First-principles data

Formula	Symmetry	experiment	Method	Result
Li2ZnSnS4	I-4, #82	Li2ZnSnS4 (Pc): band gap 2.87 eV (powder, diffuse reflectance)	DFT-HSE06	computed least direct gap 3.33 eV
Cs2Te3	Cmc21, #36	-	DFT-HSE06	energy of formation -0.9 eV/atom